Calculated properties

With DFT (r2SCAN), we obtain for Hf₃PtAl₃Si₂ [P6̄2m] a ΔEf of -0.8 eV per atom. With DFT (PBEsol), we obtain for GaAlNAs [R3m] (in the GaAlNP lattice) a softest optical mode frequency at q = 0 (negative if unstable) of 43.98 cm-1. With DFT-LDA, we obtain for GeBiTe₃ [R3̄] (+4.5% axial strain in the [11̄00] direction) an energy relative to the unstrained structure of 8.071 meV per atom and a stress along the uniaxial loading direction (positive for tension) of 1.769 GPa. In experiments on VSe (P63/mmc), the volume is 16.59 Å³/atom (diffraction). With BEEF-vdW, we obtain for VSe [P-6m2] a volume of 16 Å^3/atom.